We ran PET-MAD-S 1.6 (machine-learned potential) on Ga3Al4P6Bi [R3m, no. 160] and found that its Voigt–Reuss–Hill shear modulus is 40.29 GPa, its modulus of elasticity (Hill average) is 102.0 GPa, its stiffness matrix element C11 is 132.4 GPa, its stiffness matrix element C12 is 47.10 GPa, its stiffness matrix element C13 is 37.54 GPa and its stiffness matrix element C33 is 145.5 GPa.

When CaMgAu2 intermetallic [P4/mmm, no. 123] (under +2.4% shear between [100] and [001]) is calculated with HISS, the calculated electronic band gap is 0.00 eV.

When BaAg2SiSe4 [I222, no. 23] is calculated with SevenNet-0 (machine-learned potential), the frequency of the lowest Γ-point optical mode (negative values denote imaginary frequencies) is 31.04 cm^-1.

When RbTe [Pbam] is calculated with PET-OMAD-S (machine-learned potential) (remark: without LO-TO splitting), the highest optical phonon frequency at Γ is 156 cm^-1.

We ran PBEsol+D3 on GaAlSSe2 [Cc, no. 9] and found that its average volume per atom is 22.8 Å3/atom.

When CaLaCoCu intermetallic [C2, no. 5] is calculated with optB88-vdW, the electronic density of states near the Fermi level (within about 0.4 eV) is 0.790 states/eV per atom.

We ran SG4 on scandium lead tin oxide (Sc2PbSnO6) [R3, no. 146] and found that its stiffness matrix element C13 is 93.70 GPa, its stiffness matrix element C33 is 195.9 GPa, its stiffness matrix element C44 is 55.23 GPa, its VRH Poisson's ratio is 0.322, its longitudinal wave velocity of the polycrystalline aggregate is 5.854 km/s and its polycrystalline transverse sound velocity is 3.003 km/s.

We ran r2SCAN on strontium platinum arsenide (SrPtAs2) [P2/m, no. 10] and found that its average volume per atom is 23.6 Å3/atom.

We ran PBEsol+D3(BJ) on montroydite (mercury(II) oxide) (under biaxial strain of +1% in the (001) plane) (remark: doubtful: it relaxed to a cell whose proportions differ from the given one's by over 8%) and found that its average volume per atom is 14.4 Å3/atom. Measurements on unstrained HgO (Pnma) find a volume of 16.07 Å³/atom (diffraction).

When Mg3Pt2Cu intermetallic [Cmmm, no. 65] is calculated with HSE06, the formation energy is -0.68 eV per atom.

When tungsten monosulfide [I4_1md, no. 109] (same cell size and shape as NbS) is calculated with PET-MAD-S 1.6 (machine-learned potential) (remark: without LO-TO splitting), the highest optical phonon frequency at Γ is 322 cm^-1.

When titanium tungsten niobium carbide (Ti2WNbC4) [P4mm, no. 99] is calculated with PET-MAD-S 1.6 (machine-learned potential) (remark: without LO-TO splitting), the highest optical phonon frequency at Γ is 634 cm^-1.

When InGa3N3Sb [Pm, no. 6] is calculated with r2SCAN, the average volume per atom is 17.5 Å3/atom.

We ran B1WC on chalcopyrite LiInTe2 [I-42d] and found that its calculated min. direct gap is 2.248 eV. Measurements on LiInTe2 (I-42d) find a band gap of 1.46 eV (chalcopyrite).

When ordered PbGe0.5Si4.5 [P3m1, no. 156] is calculated with HSE06, the B_0 is 76 GPa.

When Sr2Cu2Al intermetallic [Immm, no. 71] is calculated with HSE12s, the electronic density of states near the Fermi level (within about 0.2 eV) is 0.466 states/eV per atom.